Within r2SCAN, a 2D sheet of zirconium disulfide is found to have an ionization potential of 6.8 eV.

Within HSEsol, an yttrium tantalate(110) slab (space group I41md, no. 109) (12.2 Å thick) is found to have an ionization potential of 8.1 eV.

Within LDA, a strontium molybdate(001) slab (space group P21/c, no. 14) (10.5 Å thick) is found to have an ionization potential of 7.6 eV.

Within r²SCAN+rVV10, a RhLiRb2Br6(10-10) slab (space group P-3m1, no. 164) (6.3 Å thick) is found to have an ionization potential of 5.5 eV.

Within LDA, a 2D sheet of Sn2CaO3 (space group Pnma, no. 62) (2-layer) is found to have an ionization potential of 5.1 eV.

Within GAM, a Pb5STe4(110) slab (space group C2/m, no. 12) (8.5 Å thick) is found to have an ionization potential of 4.5 eV.

Neutral selenium on the tin site in a sheet of SnPdSe4 (periodic cell with 36 atoms) was studied in HSE06, where its ionization potential equals 6.2 eV.

A 2D sheet of PtHf2S3Se3 (space group Cm, no. 8) (1L) was studied in HISS, where its ionization potential equals 6.5 eV.

A 2D sheet of Ge2SSe (space group P21/c, no. 14) (2-layer) was studied in TASK, where its ionization potential equals 4.9 eV. As measured, Ge2SSe (alloy, Pnma) has an ionisation energy of 5.6 eV (XPS).

a TaYN2O(100) slab (space group Pnma, no. 62) (8.5 Å thick) was studied in HSE06, where its ionization potential equals 5.9 eV.

Within HISS, a 2D sheet of ZrSn2F8 (space group C2/m, no. 12) (2-layer) is found to have an ionization potential of 7.5 eV.

Within HLE17, the (110) surface of SrHN (space group I4mm) (10.6 Å film) is found to have an ionization potential of 3.2 eV.

a Ca5SrS6(010) slab (space group C2/m, no. 12) (12.1 Å thick) was studied in r²SCAN+D3(BJ)-ATM, where its ionization potential equals 4.7 eV.

Within r2SCAN, a WSrBa2O6(010) slab (space group C2/m, no. 12) (6.0 Å thick) is found to have an ionization potential of 4.6 eV.

The (11-20) surface of GaAlSe3 (space group R3c) (9.7 Å film) was studied in PBEsol (remark: doubtful: the cells may differ in a second way, such as a distortion that only some of them made, so their differences needn't come from the stated change), where its ionization potential equals 5.8 eV.

A 2D sheet of zinc molybdate (space group C2/c, no. 15) (2-layer) was studied in r2SCAN, where its ionization potential equals 8.0 eV.

Within HISS, an Al2MgGeO6(010) slab (space group C2/c, no. 15) (10.2 Å thick) is found to have an ionization potential of 7.7 eV.

The (100) surface of Ag2Al2SSe3 (space group C2) (16.3 Å film) was studied in PBEsol, where its ionization potential equals 6.2 eV.

a magnesium pyrovanadate(110) slab (space group C2/m, no. 12) (5.0 Å thick) was studied in r2SCAN, where its ionization potential equals 7.8 eV.

Within r2SCAN, a TlLi2Cl3(010) slab (space group Immm, no. 71) (7.7 Å thick) is found to have an ionization potential of 6.5 eV.

Within LDA, a sheet of BiScTe3 (space group R3m) (2 layers) (remark: doubtful) is found to have an ionization potential of 5.4 eV.

a ZnCd2S3(010) slab (space group Pmn21, no. 31) (12.1 Å thick) was studied in HSE06, where its ionization potential equals 6.5 eV.

Within HSE06, the (100) surface of KHBr2 (space group I4/mcm) (10.9 Å film) is found to have an ionization potential of 7.4 eV.

an Al2InPSb2(11-20) slab (space group P3m1, no. 156) (10.7 Å thick) was studied in HISS (remark: doubtful: this k-mesh is coarse for a metal), where its ionization potential equals 5.4 eV.

a Zn2PbCs2S4(010) slab (space group C2/m, no. 12) (4.0 Å thick) was studied in HSE03+SOC, where its ionization potential equals 4.8 eV.

Within LDA, the (010) surface of Mg2CdHgSe4 (space group Cm) (8.6 Å film) is found to have an ionization potential of 6.1 eV.

a Ga2In3As4Sb(11-20) slab (space group R3m, no. 160) (6.4 Å thick) was studied in MS0, where its ionization potential equals 5.0 eV.

a TlAg2NaSe2(11-20) slab (space group P-3m1, no. 164) (8.9 Å thick) was studied in HISS+SOC, where its ionization potential equals 5.1 eV.

The (100) surface of NaLiSeO4 (space group I-4) (10.5 Å film) was studied in HSEsol, where its ionization potential equals 8.7 eV.

a sodium nickel oxide(010) slab (space group P21/c, no. 14) (9.0 Å thick) was studied in r²SCAN+rVV10, where its ionization potential equals 4.2 eV.

Within r²SCAN+D3(BJ), the (010) surface of CuSbSe (space group Pnma) (6.1 Å film) is found to have an ionization potential of 4.9 eV.

Within r²SCAN+D3(BJ)-ATM, the (001) surface of RhBiSe (space group P213) (12.6 Å film) is found to have an ionization potential of 4.7 eV.